LDA run on MoAlB MAB phase finished: mean density of states in a window of roughly ±0.4 eV centred on EF = 0.222 states/eV per atom
PET-OMat-S (machine-learned potential) run on Hg2In (I4/mmm), (100) surface, 9.2 Å film finished: surface energy γ = 0.25 J m⁻²
r²SCAN run on As1 In3 P1 Sb1 (100) (Imm2), film thickness 10.9 Å finished: mean nearest-neighbour distance = 2.627 Å, z_max − z_min of the slab's atomic positions = 9.658 Å, minimum distance between any two atoms = 2.529 Å
r²SCAN run on AuTl2 (I4/mcm), (101) surface, 6.7 Å film finished: calculated band-gap energy = 0.00 eV; vs expt.: bulk AuTl2 (CuAl2 type (C16), metastable, I4/mcm): band gap = 0 eV (a metal, no gap)
MACE-MPA-0 (machine-learned potential) run on Ca1 Cd2 Sb2 (P-3m1) finished: atomic volume = 29.7 Å³ per atom; vs expt.: volume = 28.44 Å³/atom (diffraction)
GGA-PBE run on Mo1 Si8 W3 (Pmmm), substitutional indium impurity at the silicon site (next to 5 Si and 5 W), substituted fraction x = 1/16 finished: energy of substitution = 2.50 eV
GGA-PBEsol run on Mg1 Se2 Zn1 (R3m), neutral magnesium on the zinc site, 28-atom supercell, elemental reference states finished: E_form = -1.15 eV
PBE+D3(BJ) run on Ge1 O4 Si1 (100) (Pmn21), film thickness 8.3 Å finished: electron affinity χ = 5.80 eV
GGA-PBEsol run on antifluorite K2PtCl6 finished: one-third of the trace of the high-frequency dielectric tensor = 3.443, orientationally averaged refractive index in the long-wavelength limit = 1.855, refractive index difference ne − no = 0.000; vs expt.: refractive index = 1.827 (at 577 nm, 298 K)
PBE+D3 run on Bi1 Sb1 Se2 Te1, substitutional iodine impurity at the selenium site (next to 1 Bi and 2 Sb) in a sheet, substituted fraction x = 1/8 (remark: doubtful) finished: total magnetic moment per cell = 0.000 Bohr magnetons, maximum atom-resolved spin moment = 0.000 Bohr magnetons
GGA-PBE run on C2 Si1 Zr1 (P63mc) finished: calculated band-gap energy = 0.68 eV
GGA-PBEsol run on Ca1 Mg1 Si1 (Pnma) finished: formation enthalpy = -0.46 eV atom⁻¹
PET-OMAD-S (machine-learned potential) run on Pt3 S2 Se4 (C2/m), neutral sulfur interstitial, 27-atom supercell, elemental reference states finished: E_form = 2.35 eV
GGA-PBE run on Mg1 O3 Zn2 (P3m1) finished: lattice parameter along the a axis = 3.294 Å, length of lattice vector c = 15.75 Å
GGA-PBE run on Ca2SnO4 (Pbam) finished: formation enthalpy = -2.49 eV atom⁻¹
revPBE run on N2 O1 Si2 (Cmc21), substitutional chlorine impurity at the oxygen site, substituted fraction x = 1/6 finished: total magnetic moment per cell = 1 Bohr magnetons, maximum atom-resolved spin moment = 0.260 Bohr magnetons
LDA run on Zn2TiO4 (P4322), Sb substituting for Ti, 1 in 4 (remark: doubtful: it includes the strain energy of another functional's geometry) finished: energy of substitution = 6.98 eV
SevenNet-0 (machine-learned potential) run on Al3 As6 B1 Ga2 (P31m) finished: Hill-averaged shear modulus GH = 29.96 GPa, Hill-averaged Young's modulus = 78.30 GPa, highest zone-center phonon frequency of the computed cell = 560.8 cm^-1, mixing enthalpy with respect to P3m1 GaAlAs2 and P3m1 BAlAs2 = -2.567 meV atom⁻¹
PET-OMat-S (machine-learned potential) run on Co1 Pd1 (110) (Pmmm), film thickness 4.2 Å finished: surface energy γ = 1.51 J m⁻²
LDA run on GeSi2N4 (P21/m), (010) surface, 5.9 Å film finished: surface energy γ = 2.74 J m⁻²
GGA-PBE run on Al1 Co1 Ir2 (P-3m1) finished: mean density of states in a window of roughly ±0.4 eV centred on EF = 0.848 states/eV per atom, maximum atom-resolved spin moment = 1.733 Bohr magnetons
LDA run on Ge2 Si1 Sn1 (P-4m2) finished: mean density of states in a window of roughly ±0.4 eV centred on EF = 0.062 states/eV per atom, Hill-averaged shear modulus GH = 46.88 GPa, Hill-averaged Young's modulus = 114.6 GPa, mixing enthalpy with respect to F-43m SiGe and F-43m SnGe = 39.51 meV atom⁻¹, ν (Hill average) = 0.222, polycrystalline P-wave velocity = 5.062 km/s
GGA-PBEsol run on Ag3Sn, (100) film, about 7 Å thick finished: electron work function = 4.53 eV
revTPSS run on Bi2Sb2S3Te3, sheet (remark: doubtful) finished: ionization potential (IP) = 6.11 eV